First-principles data

compound & space group & experiment & method & remark & result \\
\hline
Lu$_2$O$_2$IBr & #166 & - & HSE06 hybrid DFT & - & calculated band gap 3.1 eV \\
NaPF$_6$ & #173 & NaPF6 (Fm-3m): volume 13.79 Å³/atom (diffraction) & r2SCAN+rVV10 & - & volume 14 Å³/atom \\
alpha-RuP4 & P21/c & - & r2SCAN meta-GGA & - & hole mass in the heaviest direction 0.87 mₑ; holes' distance to the next band at their edge 0.08 eV; electrons' least distance to the next band, among the states near their edge 0.35 eV; holes' least distance to the next band, among the states near their edge 0.00 eV; mean mass of the heavier carrier 0.76 mₑ \\
TbK$_2$RbCl$_6$ & #146 & - & HSE06 hybrid DFT & 4f levels left out & calculated band gap 6.6 eV \\
CsSiPTe & I-4 & - & r2SCAN+rVV10 & - & volume 38 Å³/atom \\
Zn$_2$LiBO$_4$ & #62 & - & r2SCAN meta-GGA & - & density 4.57 g/cm³; energy above competing phases 28 meV/atom; cohesive energy 4.83 eV/atom \\
α-V$_2$Pb$_3$O$_8$ & #5 & V2Pb3O8 (R-3m): volume 16.27 Å³/atom (diffraction) & r2SCAN+rVV10 & - & volume 15 Å³/atom \\
In(H2PO2)3 & R-3 & - & DD-RSH-CAM with spin-orbit coupling & - & calculated band gap 8.9 eV \\
Al$_4$AuLaSi$_2$ & #166 & - & DFT (PBEsol) & - & resistivity at 300 K of a square wire 8 nm wide 31.5 μΩ cm \\
orthorhombic GaO$_{6}$RbSi$_{2}$ & C222$_{1}$ & - & r2SCAN meta-GGA & - & volume 16 Å³/atom \\
SnSc & #141 & - & r2SCAN meta-GGA & - & phonon-limited resistivity at 300 K along the best direction in r2SCAN 18.80 μΩ cm; ratio of the highest to the lowest resistivity by direction in r2SCAN 1.44; phonon-limited resistivity at 77 K by Ziman's formula in r2SCAN 3.25 μΩ cm; rise of the phonon-limited resistivity with temperature at 300 K in r2SCAN 0.364 % per K; Drude lifetime of the electrons at 300 K in r2SCAN 24.3 fs; plasma energy in r2SCAN 3.10 eV \\
LiHgBS3 & P-6c2 & - & r2SCAN+rVV10 & - & calculated band gap 2.0 eV \\